Calculated properties

When ZrIrZnIn [#216] (-1% uniaxial deformation along [110]) is calculated with HSE06 hybrid DFT, the atomic volume is 17.3 Å³/atom. When CuAu-ordered CuInTe2 [P-4m2] is calculated with GGA-PBEsol, the atomic volume is 29.7 Å³/atom. Experiment gives CuInTe2 (I-42d) a volume of 29.33 Å³/atom (diffraction). When WTi2Si6 [#21] is calculated with r2SCAN meta-GGA, the atomic volume is 13.7 Å³/atom. When delafossite PdCoO2 (-1.6% isotropic strain within the (10-10) plane) is calculated with GGA-PBEsol, the atomic volume is 9.9 Å³/atom. When A15 V3Pt [#223] (+1.6% isotropic strain within the (001) plane) is calculated with CHGNet 0.3.0 (machine-learned potential), the atomic volume is 14.1 Å³/atom. Measurements on unstrained V3Pt (Pm-3n) find a volume of 13.89 Å³/atom (diffraction). We ran GGA-PBEsol on Sn3As2SeS5 [P1] (-1% biaxial strain in the (010) plane) and found that its atomic volume is 24.8 Å³/atom. When ordered GaSe0.5S0.5 [#160] (-1% uniaxial deformation along [1-100]) is calculated with SevenNet-l3i5+D3(BJ) (machine-learned potential), the atomic volume is 22.9 Å³/atom. We ran GGA-PBEsol on GaAl3N3P [#38] (under 3 GPa) and found that its atomic volume is 12.5 Å³/atom. We ran GGA-PBEsol on Ti3TaNb2W3Al3 [Imm2] (+2% biaxial strain in the (001) plane) and found that its atomic volume is 16.3 Å³/atom. When BiNbO4 [#36] is calculated with r2SCAN meta-GGA, the atomic volume is 13.9 Å³/atom. As measured, BiNbO4 (P-1) has a volume of 13.55 Å³/atom (diffraction). When Mo6RuCo [#200] is calculated with HSE06 hybrid DFT (remark: doubtful), the atomic volume is 14.8 Å³/atom. When ordered CrSn0.5Ge1.5 [#38] is calculated with r2SCAN meta-GGA, the atomic volume is 14.9 Å³/atom. When LaYAg2 [Fm-3m] is calculated with GGA-PBEsol, the atomic volume is 24.9 Å³/atom. When ScGe [#63] is calculated with LAK, the atomic volume is 19.6 Å³/atom. When NaLuO2 [I41/amd] is calculated with GGA-PBEsol, the atomic volume is 12.7 Å³/atom. When CsCl-type CoAl is calculated with MS-B86bl, the atomic volume is 11.4 Å³/atom. When Li2O [P42/mnm] (-1.5% uniaxial strain along [100]) is calculated with vdW-DF-C09, the atomic volume is 9.8 Å³/atom. In experiments on unstrained Li2O (Fm-3m), the volume is 8.18 Å³/atom (diffraction). We ran PET-OMat-S+D3(BJ) (machine-learned potential) on ordered Mg0.4Zn0.6O [#119] and found that its atomic volume is 12.1 Å³/atom. When ZrP [#160] is calculated with rSCAN, the atomic volume is 18.6 Å³/atom. Measurements on ZrP (Fm-3m) find a volume of 18.30 Å³/atom (diffraction). We ran rev-vdW-DF2 on Cs5CuSbAs [#160] and found that its atomic volume is 42.3 Å³/atom. When CsHO [#36] is calculated with r2SCAN+D3(BJ)+SOC, the atomic volume is 18.1 Å³/atom. We ran r2SCAN+rVV10 on Ti2N2O [#12] and found that its atomic volume is 10.8 Å³/atom. We ran GGA-PBEsol on Sr3V2O8 [R-3m] (+3% biaxial strain in the (10-10) plane) and found that its atomic volume is 14.2 Å³/atom. When unstrained Sr3V2O8 (R-3m) is measured, the volume is 14.10 Å³/atom (diffraction). We ran SevenNet-0 (machine-learned potential) on ordered YHf0.25Zr0.75Sb [#12] and found that its atomic volume is 25.4 Å³/atom. We ran DFT-LDA on BaCu2Al [#166] (+2.25% uniaxial deformation along [0001]) and found that its atomic volume is 21.9 Å³/atom. When CaIrRuSn2 [#119] is calculated with revTPSS, the atomic volume is 21.4 Å³/atom. When CsK2Cu3As2 [R-3m] is calculated with r2SCAN meta-GGA, the atomic volume is 26.0 Å³/atom. We ran MACE-MPA-0 (machine-learned potential) on BeZn2CdTe4 [#111] and found that its atomic volume is 29.5 Å³/atom. When ordered Sn0.125Si0.875 [#146] (+3% isotropic strain within the (0001) plane) is calculated with GGA-PBEsol, the atomic volume is 20.0 Å³/atom. When AgCu5 [#123] is calculated with r2SCAN meta-GGA, the atomic volume is 12.5 Å³/atom. We ran r2SCAN+D3(BJ)-ATM on Y3CuS6 [#2] and found that its atomic volume is 21.9 Å³/atom. We ran GGA-PBEsol on Ga5AlP3As3 [#156] and found that its atomic volume is 21.4 Å³/atom.